At the DFT-PBEsol level, the tetragonal W₂Mo(001) surface [I4/mmm] (14.2 Å slab) shows a work function of 4.21 eV.
At the hybrid DFT (HSE06) level, monoclinic Ga₃AsP₂O₁₂ [C2] shows a computed band gap of 5.93 eV.
According to DFT (LDA), a sheet of MnPSe3 [R-3] (2 layers) (remark: not the ground state) has a work function of 4.97 eV.
According to DFT-PBEsol, the trigonal ordered In₀.₅Ga₀.₅N(11-20) surface [P3m1] (6.7 Å slab) has an electron affinity of 4.61 eV.
At the DFT-PBEsol level, monoclinic Ba₂LaNbO₆ [C2/m] shows a computed widest gap near the Fermi level of 3.051 eV and a computed gap between filled and empty levels of 3.051 eV.
At the DFT (r2SCAN) level, Zn on the B site in MoB4 [Immm] (1-in-20 replacement) shows a density of states within about 0.4 eV of the Fermi level of 0.142 states/eV per atom.
At the DFT-PBE level, the tetragonal bismuth oxysulfide(101) surface [I4/mmm] (11.1 Å slab) shows a surface energy of 0.28 J/m2.
According to DFT-PBE, a neutral vacancy on the Hf sublattice (V_Hf) (next to 3 Se and 3 Te) in monoclinic HfTaSe₃Te [Pm] (supercell size: 24 atoms, reference: pure elements) (remark: doubtful: it includes the strain energy of another functional's geometry) has a formation energy of 3.50 eV.
According to DFT (LDA), the trigonal Al₅InSb₆(10-10) surface [P31m] (6.5 Å slab) has a surface energy of 0.65 J/m2.
According to DFT (LDA), a neutral vacancy on the Mo sublattice (V_Mo) in hexagonal ordered W₀.₅Mo₀.₅Se₂ [P-6m2] (24-atom supercell at -1.6% (0001) epitaxial strain) has a computed widest gap near the Fermi level of 0.250 eV and a computed gap between filled and empty levels of 0.000 eV. When W0.5Mo0.5Se2 (monolayer, P63/mmc) is measured, the optical gap is 1.65 eV (monolayer, 12 K, photoluminescence).
At the DFT (r2SCAN) level, the monoclinic Ta₂Nb₃WC₆(100) surface [C2/m] (9.4 Å slab) shows a work function of 4.01 eV.
According to DFT (r2SCAN), the hexagonal hafnium nitride(10-10) surface [P6₃/mmc] (8.1 Å slab) (remark: doubtful: it includes the strain energy of another functional's geometry) has a surface energy of 2.24 J/m2.
At the r2SCAN+SOC level, the monoclinic TiW₂(100) surface [C2/m] (7.8 Å slab) (remark: doubtful: it includes the strain energy of another functional's geometry) shows a surface energy of 3.12 J/m2.
At the DFT-PBEsol level, InHCl2 [P4/mmm] shows a volume of 24.5 Å³/atom.
At the DFT-PBE level, a neutral vacancy on the O sublattice (V_O) (next to 1 Nb) in orthorhombic barium iron niobate [Amm2] (supercell size: 30 atoms) (remark: not the ground state) shows a density of states within about 0.4 eV of the Fermi level of 0.218 states/eV per atom, a spin polarisation near the Fermi level of -65.99 %, a net spin moment of the cell of 11.21 μB and a largest spin moment on one atom of 3.348 μB.
At the PBE+U level, a substitutional Cl impurity at the O site (Cl_O) (3-fold site) in gamma-HMnO₂ (1 in every 16 substituted) shows a net spin moment of the cell of 1 μB and a largest spin moment on one atom of 4.537 μB.
According to DFT-PBE, M'-yttrium tantalate (remark: doubtful: it includes the strain energy of another functional's geometry) has a formation energy of -3.27 eV/atom. When it is measured, the formation enthalpy is -2067 kJ/mol, or -3.571 eV/atom (M' monoclinic, powder, 298 K, oxide melt solution calorimetry with literature oxide enthalpies).
At the DFT (r2SCAN) level, a neutral Ti vacancy in HfTiC2 [P4/mmm] (32-atom cell) shows a mean outward shift of the defect site's first shell of neighbours of 0.136 Å and a largest shift of a host atom of 0.153 Å.
According to PET-OMat-S (machine-learned potential), the monoclinic InSn(100) surface [C2/m] (10.8 Å slab) has a surface energy of 0.29 J/m2.
At the DFT-PBE level, the (010) surface of Cu2SnS3 [Cc] (17.1 Å film) shows an electron affinity of 4.79 eV.
According to DFT-PBEsol, SiGeO4 [F-43m] has a volume of 18.9 Å³/atom.
According to DFT-PBEsol, monoclinic YInSi₂O₇ [C2] has a mean electron effective mass of 0.46 m_e.
At the DFT-PBE level, a thin film exposing the (11-20) face of ordered Ga₀.₅Al₀.₅N (about 8 Å thick, with scandium in place of the outermost gallium) shows an electron affinity of 2.05 eV.
At the DFT (LDA) level, the β-tin(110) surface [I4₁/amd] (4.1 Å slab) shows a work function of 4.71 eV. Experimentally, Sn (β, tetragonal, I41/amd) has a work function of 4.38 eV (photoelectric).
At the DFT-PBE level, the (110) surface of Co3Fe2Ni [Pmm2] (8.1 Å film) shows a density of states within about 0.2 eV of the Fermi level of 1.081 states/eV per atom, a spin polarisation near the Fermi level of -73.62 % and a largest spin moment on one atom of 2.854 μB.
According to DFT-PBEsol, monoclinic ordered Ga₀.₄Al₀.₆P₀.₈As₀.₂ [Cm] (remark: doubtful) has a mean electron effective mass of 0.33 m_e.
At the DFT (r2SCAN) level, the fluorite-type cobalt disilicide(111) surface (15.3 Å slab) shows a work function of 5.24 eV. In experiments on CoSi2 (Fm-3m), the work function is 4.4 eV.
At the DFT-PBE level, the (100) surface of Pb3Sn2SeTe4 [I4mm] (8.9 Å film) (remark: doubtful: it includes the strain energy of another functional's geometry) shows a surface energy of 0.21 J/m2.
At the DFT-PBEsol level, a neutral vacancy on the Mg sublattice (V_Mg) in cubic BaSrMgTeO₆ [F-43m] (supercell size: 40 atoms) shows a mean outward shift of the defect site's first shell of neighbours of 0.047 Å and a largest shift of a host atom of 0.170 Å.
According to PBE0@PBE, the (110) surface of tetragonal SiS2 [I-42d] (7.6 Å film) has an electron affinity of 3.70 eV.
According to SevenNet-l3i5 (machine-learned potential), a substitutional As impurity at the Se site (As_Se) in rhombohedral ordered PbS₀.₅Se₀.₅ [R-3m] (1 in every 7 substituted) has a substitution energy of 1.04 eV.
At the DFT-PBEsol level, CaBi2 [Cmcm] shows a volume of 29.9 Å³/atom. When it is measured, the volume is 30.82 Å³/atom (diffraction).